DFT results

Compound & Space group & Case & measured & Method & Remark & Result \\
\hline
In3AlAs4 & P-4m2, #115 & - & - & r2SCAN meta-GGA & - & formation energy -0.44 eV per atom \\
ScRhZn4 & F-43m & - & - & r2SCAN meta-GGA & - & computed VBM–CBM gap 0.48 eV \\
K2HgF5 & P4/mmm, #123 & - & - & r2SCAN meta-GGA & - & formation energy -2.09 eV per atom \\
WC-type ZrS & P-6m2 & - & ZrS (P4/nmm): volume = 19.88 Å³/atom (diffraction) & HSE06 hybrid DFT & - & volume per atom 17.6 A^3/atom \\
CsK2RbAu2P2 & Pm, #6 & (001) biaxial strain, ε = -1% & - & DD-RSH-CAM & - & computed VBM–CBM gap 1.92 eV \\
MgCdZn2 & I4/mmm, #139 & - & - & HSE06 hybrid DFT & - & volume per atom 18.4 A^3/atom \\
Ga3AsSb2 & Imm2 & - & - & DFT-LDA & - & computed VBM–CBM gap 0.00 eV \\
Sc5C3N & P63mc, #186 & +3% [0001]/[1-100] shear strain & - & r2SCAN meta-GGA & - & energy relative to the unstrained structure 2.009 meV per atom; shear stress component 1.412 GPa \\
MgZnSi & P-62m, #189 & - & - & WC & - & volume per atom 16.6 A^3/atom \\
HgZn4Te5 & R3m, #160 & uniaxial ε_[1-100] = +3%, ε_⊥ = 0 & - & HSE06 hybrid DFT & without LO-TO splitting & highest optical phonon frequency at Γ 190 1/cm \\
ScAu2Zn & P4/mmm, #123 & - & - & DFT-LDA & - & computed VBM–CBM gap 0.00 eV \\
HfRuSi & Pnma, #62 & - & - & r2SCAN meta-GGA & - & formation energy -0.98 eV per atom \\
Y3Ru2Ni & P4/mmm, #123 & (110) biaxial strain, ε = +1% & - & DFT (PBEsol) & - & volume per atom 19.0 A^3/atom \\
Cu2InGaS4 & I-4, #82 & uniaxially strained by -1.5% along [110] & - & DFT (PBEsol) & - & energy relative to the unstrained structure 1.204 meV per atom; tension-positive uniaxial stress -1.317 GPa \\
Lu2ZrO5 & C2/c, #15 & - & - & DFT (PBEsol) & - & formation energy -3.53 eV per atom \\
Co2RuSi2 & Fmmm, #69 & - & - & PBEsol+DMFT & - & maximum long-time d-shell magnetic moment in the paramagnetic phase 0.355 μ_B; largest unscreened (instantaneous) d-shell local moment 1.528 μ_B; mass enhancement m*/m 1.434 \\
In5AlP4Sb2 & P3m1, #156 & uniaxially strained by -1.5% along [1-100] & - & r2SCAN meta-GGA & - & frequency of the lowest Γ-point optical mode (negative values denote imaginary frequencies) 26.18 1/cm \\
CdZn3Se4 & P-4m2, #115 & (110) biaxial strain, ε = +1.5% & - & PBEsol+U & - & volume per atom 23.7 A^3/atom \\
RbSr2Ca3 & P4/mmm, #123 & constrained to the BaSr2Ca3 lattice & - & DFT (PBEsol) & - & mean NN distance 3.894 Å; average nearest-neighbor distance at the 14-coordinate Rb site 4.325 Å \\
Ti6NbMo2Ni3 & Cmmm, #65 & - & - & r2SCAN meta-GGA & - & ρ_calc 6.987 g cm⁻³; mean NN distance 2.650 Å; lattice parameter along the a axis 4.411 Å; cell length b 13.24 Å; cell parameter along the c axis 6.089 Å; Nb–neighbour distance averaged over the 14 closest atoms 2.876 Å \\
AgMg4Zn & Cmmm, #65 & - & - & DFT (PBEsol) & - & computed VBM–CBM gap 0.00 eV \\
TaTi2Ru3 & P4/mmm & - & - & PET-OMAD-S (machine-learned potential) & - & G_Hill 89.50 GPa; Hill Young's modulus E_H 236.3 GPa; single-crystal elastic constant C11 338.8 GPa; single-crystal elastic constant C12 131.9 GPa; single-crystal elastic constant C13 173.2 GPa; single-crystal elastic constant C33 342.3 GPa \\
Si5GeP8 & R-3m, #166 & - & - & HSE06 hybrid DFT & - & volume per atom 17.2 A^3/atom \\
ScAgCuAl & F-43m, #216 & - & - & HSEsol & - & volume per atom 16.0 A^3/atom \\